Computed values

GGA-PBEsol predicts that high quartz (silicon dioxide) has a density of 2.404 g/cm³, a mean distance to the nearest neighbour of 1.617 Å, a lattice constant a of 5.083 Å, a lattice constant c of 5.563 Å and a shortest distance from Si to another atom of 1.617 Å. Experiment gives it a density of 2533 kg/m³, or 2.533 g/cm³ (β-quartz, high-temperature phase) and a = 4.999, c = 5.457 Å (high quartz, high-temperature form).

GGA-PBE gives NiCuAl in F-43m (on the lattice of PtCuAl) a lowest optical phonon at the zone centre (negative if imaginary) of 134.9 cm⁻¹.

GW (G₀W₀@PBE) gives Ga2AlN3 (gallium aluminum nitride) in No. 71 a calculated band gap of 2.46 eV. In the lab, Ga2AlN3 (alloy, P63mc) shows a band gap of 4.09 eV (film, photoluminescence peak).

DFT-LDA predicts that Al4O3 (aluminum oxide) in No. 11 has a volume of 11.9 Å³/atom.

GFN1-xTB (tight binding) gives Bi3SbTe6 in No. 160 ((0001)-plane biaxial strain: -1.5%, cell clamped out of plane) an energy relative to the unstrained cell of 4.353 meV/atom and a mean in-plane stress, positive in tension of -1.531 GPa.

DFT-LDA gives intermetallic RhCo in No. 221 (remark: not the ground state) a net magnetic moment of 1.11 μB/atom.

vdW-DF2 gives wurtzite lithium bromide in No. 186 an energy relative to the rocksalt structure of -13.32 meV/atom.

rev-vdW-DF2 predicts that tin(II) sulfide in No. 186 has a density of states within about 0.2 eV of the Fermi level of 0.078 states/eV per atom.

MACE-MPA-0 (machine-learned potential) gives intermetallic Fe3Co2Pd in No. 65 (remark: doubtful: it relaxed to a cell whose proportions differ from the given one's by over 8%) a formation energy of 0.01 eV/atom.

GGA-PBEsol predicts that NbOS in No. 31 has a volume of 15.4 Å³/atom.

TPSS gives B1 zirconium mononitride a density of states within about 0.2 eV of the Fermi level of 0.333 states/eV per atom, a mean Fermi velocity of 10.20 10⁵ m/s, a shear modulus (Hill average) of 154.7 GPa, a Young's modulus (Hill average) of 386.8 GPa, an elastic constant C11 of 563.2 GPa and an elastic constant C12 of 105.8 GPa. In the lab, ZrN (Fm-3m) shows a shear modulus of 160 GPa, a Young's modulus of 510 GPa (fcc), a C11 of 471 GPa (rock salt) and a C12 of 88 GPa (rock salt).

GGA-PBE predicts that GaAlSe3 in Pmn21 has a hole mass (harmonic mean over directions) of 1.012 m_e.